Simulation summary

[r²SCAN] orthorhombic Al2LaMg (Cmmm): V/N = 24.7 A^3/atom
[HSE06] monoclinic CdK4Lu6O12 (P2/m): magnetization M = 0.00 μB per atom
[r2SCAN+U] monoclinic B2MnO4 (Pc): magnetization M = 0.00 μB per atom
[r2SCAN+rVV10] Ra2SrCl6 (Immm): V/N = 32.5 A^3/atom
[HSE06] orthorhombic BaN2Si (I222): magnetization M = 0.00 μB per atom
[PBE] TlAg3Te2 (C2/m): calculated minimum direct band gap = 0.37 eV
[PBEsol] Cd2(CN2)F2 (P2/m): magnetization M = 0.00 μB per atom
[PBE] trigonal BaSn2 (P-3m1): V/N = 36.4 A^3/atom [experiment: volume = 34.65 Å³/atom (293 K, diffraction)]
[r²SCAN] CsF (I4/mcm), no spin: ΔH_f = -2.80 eV atom⁻¹ [experiment: CsF (rock salt, Fm-3m): formation enthalpy = -127 kcal/mol]
[PBE] monoclinic BeGeLi2O4 (Pc): V/N = 9.7 A^3/atom
[PBEsol] tetragonal FeSc6Zn2 (I4/mmm): V/N = 19.3 A^3/atom
[r²SCAN] orthorhombic Co2CsO6Rb (Pmc21): ρ = 4.04 g/cm3, energy of cohesion = 3.87 eV atom⁻¹
[r2SCAN+rVV10] CaCd2MnTe4 (Pmn21): V/N = 35.8 A^3/atom
[r2SCAN+rVV10] Cs3AsBr3Cl3 (R3c): ρ = 3.46 g/cm3, energy of cohesion = 2.98 eV atom⁻¹
[HSE06] monoclinic At4BeIn2 (P21): calculated energy gap = 2.41 eV
[r²SCAN] tetragonal BeMgO2 (I-42d): shear modulus = 76 GPa, E = 197 GPa
[r²SCAN] CaSi2 (P63/mmc): V/N = 21.1 A^3/atom [experiment: CaSi2 (P-3m1): volume = 22.25 Å³/atom (diffraction)]
[r2SCAN+U] tetragonal F12Ni3PtRb4 (P4/mmm): maximum local magnetic moment = 1.75 μ_B, μ_0M_s = 0.00 T
[DD-RSH-CAM with spin-orbit coupling] monoclinic InS2Tl (C2/c): calculated energy gap = 2.38 eV [experiment: band gap = 2.2 eV (indirect)]
[r²SCAN] tetragonal BaCl2F8 (I422): magnetization M = 0.00 μB per atom
[r²SCAN] tetragonal OsTaW (I4mm): V/N = 16.0 A^3/atom
[r2SCAN+U] triclinic Li4O7V2 (P1): magnetization M = 0.00 μB per atom
[r²SCAN] tetragonal AsKMg (P4/nmm): magnetization M = 0.00 μB per atom
[r²SCAN] orthorhombic B2HfOs (Pnma): magnetization M = 0.00 μB per atom